Simulation summary

formula, space group, functional, result, experiment
InSbTe3, Pnma, hybrid DFT (HSE06), calculated minimum direct band gap 1.21 eV; calculated energy gap including spin-orbit interaction 0.79 eV; calculated smallest direct gap including spin–orbit coupling (SOC) 1.07 eV, -
Ra4NiRe2O12, R-3m, hybrid DFT (HSE06), calculated minimum direct band gap 3.39 eV; calculated energy gap including spin-orbit interaction 3.31 eV, -
K2BaCeS4, "Imma, orthorhombic", hybrid DFT (HSE06), calculated minimum direct band gap 2.00 eV; calculated energy gap including spin-orbit interaction 1.89 eV; calculated smallest direct gap including spin–orbit coupling (SOC) 1.89 eV, -
C18H18ClNOS, "P-1, triclinic", hybrid DFT (HSE06), calculated minimum direct band gap 3.15 eV; calculated energy gap including spin-orbit interaction 3.15 eV, -
Na3Fe5O9, "C2/c, monoclinic", hybrid DFT (HSE06), calculated minimum direct band gap 3.65 eV, -
C13H11N3OS, "P-1, triclinic", r²SCAN+rVV10, calculated minimum direct band gap 3.04 eV, -
K2CuSbCl6, "P1, triclinic", hybrid DFT (HSE06), calculated minimum direct band gap 3.21 eV; calculated energy gap including spin-orbit interaction 2.94 eV; calculated smallest direct gap including spin–orbit coupling (SOC) 3.11 eV, -
Pb2Cu(BO3)2, "P21/c, monoclinic", DFT (r2SCAN), calculated minimum direct band gap 1.88 eV; calculated energy gap including spin-orbit interaction 1.53 eV, -
Ra2PtH6, "Cmce, orthorhombic", hybrid DFT (HSE06), calculated minimum direct band gap 3.02 eV; calculated energy gap including spin-orbit interaction 2.87 eV; calculated smallest direct gap including spin–orbit coupling (SOC) 2.90 eV, -
Ba2InO3F, P4/nmm, hybrid DFT (HSE06), calculated minimum direct band gap 4.44 eV; calculated energy gap including spin-orbit interaction 3.62 eV, "band gap = 4.28 eV (powder, diffuse reflectance)"
ZrSnO4, "I-4m2, tetragonal", GW (G₀W₀@r²SCAN), calculated minimum direct band gap 5.72 eV; QP weight at the VBM 0.76; Z_CBM 0.83; calculated energy gap including spin-orbit interaction 5.41 eV; calculated smallest direct gap including spin–orbit coupling (SOC) 5.72 eV, -
CsNaMoS4, "P21/m, monoclinic", hybrid DFT (HSE06), calculated minimum direct band gap 2.38 eV; calculated energy gap including spin-orbit interaction 2.16 eV, -